DFT results

Calculations on palladium incorporated on the vanadium sublattice in A15 V3Pt in Pm-3n (1 out of 24) with r2SCAN yield a DOS within ~0.4 eV of E_F of 1.080 states/eV per atom. Calculations on CsNaCd2Sb2 in P-3m1 with PBEsol yield an elastic stiffness constant C33 of 29.12 GPa, an elastic stiffness constant C44 of 13.55 GPa, a Voigt-Reuss-Hill Poisson ratio ν_VRH of 0.251, a polycrystalline P-wave velocity of 2.938 km/s, a polycrystalline shear wave velocity of 1.694 km/s and a Debye temperature (elastic) of 177.3 K. Calculations on Ca3Cu4Ga4 in I-43m with PBEsol yield a Voigt-Reuss-Hill Poisson ratio ν_VRH of 0.318, a polycrystalline P-wave velocity of 4.633 km/s, a polycrystalline shear wave velocity of 2.392 km/s and a Debye temperature (elastic) of 300.8 K. Calculations on V2Pt9Ag in P4/mmm with PBEsol yield a DOS within ~0.4 eV of E_F of 0.975 states/eV per atom, a spin polarization around the Fermi energy of 23.68 % and a highest spin magnetic moment among all atomic sites of 0.519 Bohr magnetons. With HISS, we obtain for a Mn2ZnC(11-20) slab in R-3m (5.6 Å slab) (remark: doubtful) an electron work function of 4.08 eV. With r2SCAN+SOC, we obtain for a Sc3GeTe2(010) slab in C2/c (6.0 Å slab) an electron work function of 3.62 eV. With r2SCAN, we obtain for the (001) surface of Ba3GeO in Pnma (3.7 Å film) an electron affinity of 1.99 eV. With MEAM (force field), we obtain for Co3Cu4 in Imm2 a Hill-averaged shear modulus G_H of 64.67 GPa, an aggregate Young's modulus Y (VRH) of 171.6 GPa, a Voigt-Reuss-Hill Poisson ratio ν_VRH of 0.327, a polycrystalline P-wave velocity of 5.355 km/s, a polycrystalline shear wave velocity of 2.716 km/s and a Debye temperature (elastic) of 399.6 K. Calculations on cadmium incorporated on the silver sublattice in AgSn5 in Fmmm (1 out of 4) with PBEsol yield a cell parameter a of 9.618 Å, a lattice parameter b of 9.656 Å, a c-axis length of 13.44 Å, a ⟨d⟩ from the doped site to its 8 NNs of 3.053 Å and a relative change in volume per atom of 0.916 %. With r2SCAN, we obtain for BaMg2Ag4 in I4/mmm a cell parameter a of 7.347 Å and a c-axis length of 5.809 Å. Calculations on Ba2LiAg3In2Ge2 in Pmm2 with PET-OMat-S (machine-learned potential) yield an enthalpy of formation of -0.30 eV atom⁻¹. With r2SCAN, we obtain for iridium incorporated on the cobalt sublattice in FeCoSi in Pnma (25% Ir doping) a DOS within ~0.4 eV of E_F of 0.582 states/eV per atom, a spin polarization around the Fermi energy of -40.61 %, a total spin magnetic moment of the cell of 12.21 Bohr magnetons and a highest spin magnetic moment among all atomic sites of 2.807 Bohr magnetons. Calculations on MgSnGeO3 in Cm with LDA yield a mean atomic volume of 15.2 Å3/atom. With LDA, we obtain for a neutral O interstitial in BaCuGa3 in I4mm (25-atom cell, from the pure elements) (remark: doubtful: it includes the strain energy of another functional's geometry) a formation energy of -3.10 eV. With HSEsol, we obtain for a CaMnF6(100) slab in C2/m (11.7 Å slab) a magnetic moment of 0.38 μB per atom. Calculations on a (001) thin film of La2Au4Ag3 (~7 Å thick, indexed on the ordered crystal's axes) with LDA yield an electron work function of 4.13 eV. Calculations on BaInCrF6 in P3m1 with r2SCAN+rVV10 yield a calculated maximum gap around the Fermi energy of 2.974 eV and a calculated HOMO-LUMO energy gap ΔE_HL of 2.974 eV. Calculations on Y2AlN3 in C2/m with PBEsol yield an incompressibility of 154 GPa. Calculations on a neutral Se vacancy in Cd2SSe in I41/amd (32-atom cell, from the pure elements) with PBEsol yield a formation energy of 1.74 eV. With r2SCAN, we obtain for iron incorporated on the zinc sublattice (site 4 of 4) in HgZn2Se3 in P3m1 (1 out of 12) (remark: doubtful: the moment doesn't fit the electron count, so bands are partly filled on this k-mesh) a total spin magnetic moment of the cell of 4.221 Bohr magnetons and a highest spin magnetic moment among all atomic sites of 3.509 Bohr magnetons. With r2SCAN+D4+SOC, we obtain for a neutral cadmium monovacancy (site 3 of 7) in Cd7HgS4Se4 in P1 (32-atom supercell, referenced to the pure elements) (remark: doubtful: it includes the strain energy of another functional's geometry) a formation energy of 4.15 eV. With PBEsol, we obtain for a SrNiTeO6(11-20) slab in P312 (5.0 Å slab) a γ_surf of 1.16 J/m^2. With r2SCAN, we obtain for nitrogen incorporated on the oxygen sublattice (site 3 of 4) in YScTi2O7 in C2 (14.3% N doping) a total spin magnetic moment of the cell of 1 Bohr magnetons. Calculations on manganese incorporated on the nickel sublattice (next to 6 Fe and 6 Ni) in Fe2Ni7 in P-31m (1 out of 21) with PBEsol yield a substitution energy of 0.48 eV. With r2SCAN, we obtain for Au5Cu4Ga2 in C2/m (remark: doubtful: it includes the strain energy of another functional's geometry) an enthalpy of formation of -0.07 eV atom⁻¹. With PET-OMat-S (machine-learned potential), we obtain for PaO2 in Fm-3m a mean atomic volume of 13.6 Å3/atom. Measurements on PaO2 (Fm-3m) find a volume of 13.90 Å³/atom (diffraction). Calculations on Ti3Cu4Al2 in P-3m1 with SevenNet-l3i5 (machine-learned potential) yield a Hill-averaged shear modulus G_H of 35.96 GPa, an aggregate Young's modulus Y (VRH) of 98.81 GPa, an elastic stiffness constant C11 of 189.9 GPa, an elastic stiffness constant C12 of 106.1 GPa, an elastic stiffness constant C13 of 87.53 GPa and an elastic stiffness constant C33 of 233.6 GPa. Calculations on ZnCd5S2SeTe3 in Cm with r2SCAN yield a directionally averaged hole effective mass (harmonic mean) of 0.242 m0 and an energy relative to the composition-weighted average of Cd6S2SeTe3 and Zn6S2SeTe3 in their Cm forms of 8.307 meV/atom. Calculations on the (010) surface of InGa2P2Sb in Cm (6.2 Å film) with r2SCAN yield a γ_surf of 0.70 J/m^2. With HSE06, we obtain for Al substituting for Si (site 3 of 3) in Ca2PtPd3Si4 in C222 (1 in 12) a DOS within ~0.4 eV of E_F of 0.344 states/eV per atom. With r2SCAN, we obtain for palladium incorporated on the cobalt sublattice in Fe5CoPt4 in Pmmm (1 out of 4) a substitution energy of -0.31 eV. Calculations on VPt12Zn3 in P4/mmm with r2SCAN yield an enthalpy of formation of -0.43 eV atom⁻¹.